Simulation summary

MACE-MPA-0 (machine-learned potential) gives Co4 Ni3 Pd2 Pt1 [No. 99] a volume of 13 Å³ per atom.
HSE06+D3(BJ) gives C₁₆H₆Cl₂N₄ [No. 14] (at 2 GPa) a volume of 10 Å³ per atom. Experiment gives C16H6Cl2N4 (P21/c) at ambient pressure a volume of 11.69 Å³/atom (296 K, diffraction).
PET-MAD-S 1.6+D3(BJ) (machine-learned potential) predicts that At2 Cl1 La1 [No. 160] has a volume of 39 Å³ per atom.
GGA-PBEsol predicts that Pb3 S4 Se2 Sn3 [No. 12] has a volume of 26 Å³ per atom.
MACE-MPA-0 (machine-learned potential) predicts that Au1 Ta1 [No. 67] has a volume of 18 Å³ per atom.
PET-MAD-S 1.6 (machine-learned potential) predicts that Al2 N4 Sn1 Zn1 [No. 6] has a volume of 12 Å³ per atom.
GFN1-xTB (tight binding) gives 1T-TiS₂ (remark: doubtful: it relaxed to a cell whose proportions differ from the given one's by over 8%) a volume of 17 Å³ per atom. When TiS2 (P-3m1) is measured, the volume is 19.14 Å³/atom (diffraction).
r²SCAN predicts that K2CdGeSe3S [Cm] has a volume of 27 Å³ per atom.
SevenNet-0 (machine-learned potential) predicts that C1 Co2 Mg1 Ru1 [No. 123] (-1.5% biaxial strain in the (001) plane) has a volume of 11 Å³ per atom.
MACE-MPA-0 (machine-learned potential) gives Co1 In1 Pt6 [No. 123] (-0.5% biaxial strain in the (001) plane) (remark: not the ground state) a volume of 16 Å³ per atom.
GGA-PBEsol predicts that Cd2Hg2SeTe3 [Ima2] has a volume of 33 Å³ per atom.
HSE06+D3 predicts that CO₂-III [No. 64] (at 2 GPa) has a volume of 13 Å³ per atom. In experiments on CO2 (Pa-3) at ambient pressure, the volume is 14.82 Å³/atom (150 K, diffraction).